First-principles data

[OFR2] Ag2Al2SSe3 (C2, no. 5), uniaxial strain ε = +1.2% along [100]: volume = 23.2 Å³ per atom
[r²SCAN] Cu2ZnI4 (P-42m, no. 111): volume = 31.2 Å³ per atom
[GAM] GaB3P4 (Cm): hole mass (harmonic mean over directions) = 0.354 m_e, energy of mixing from BP and GaP in the P63mc structure = 244.9 meV/atom
[r²SCAN] full-Heusler MnCo2Ge, (001) plane strained biaxially by -4.5%, remaining dimensions unchanged: density of states within about 0.2 eV of the Fermi level = 0.266 states/eV per atom, mean Fermi velocity = 5.993 10⁵ m/s, spin polarisation near the Fermi level = 96.06 %, largest spin moment on one atom = 3.102 μB, energy relative to the unstrained cell = 78.26 meV/atom, mean in-plane stress, positive in tension = -27.16 GPa [lab value: unstrained MnCo2Ge (Fm-3m): ordered moment 3.25 μB (for Mn, XMCD)]
[rVV10] WMo2O8 (P-3m1, no. 164): energy of formation = -2.10 eV per atom
[HSE] RhB (rhodium monoboride) (I41md, no. 109): calculated band gap = 0.00 eV
[HSE] Fe6Al3VSi2 (Cmmm, no. 65): volume = 10.8 Å³ per atom
[PBEsol+SOC] Ti2Al (P63/mmc, no. 194): density of states within about 0.2 eV of the Fermi level = 1.149 states/eV per atom
[GGA-PBEsol] ZrAuZn4 (P6/mmm, no. 191), +1.6% equibiaxial strain in (11-20) (remark: without LO-TO splitting): top optical phonon = 226 cm⁻¹
[rev-vdW-DF2] LiMgSc2Pt2 (P-1, no. 2): volume = 17.8 Å³ per atom
[BEEF-vdW] KIBr2 (P63/mmc, no. 194): elastic constant C44 = -0.53 GPa
[GGA-PBEsol] MgPtNiZn (I-4m2, no. 119) (remark: without LO-TO splitting): top optical phonon = 319 cm⁻¹
[HISS] Rb2TaNbO6 (Imm2, no. 44), with the lattice vectors of K2TaNbO6: calculated smallest direct gap = 4.123 eV
[rVV10] SbF3 (Swarts reagent) (Cmcm, no. 63) (remark: doubtful: it relaxed to a cell whose proportions differ from the given one's by over 8%): calculated smallest direct gap = 4.018 eV
[optB88-vdW] Lu2ZrIn (P4/mmm, no. 123), with the lattice vectors of Sc2ZrIn: density of states within about 0.2 eV of the Fermi level = 0.954 states/eV per atom
[HSE] Rh2Cu3 (I4/mmm, no. 139), under an applied pressure of 16 GPa (remark: doubtful): net moment = 0.39 μB per atom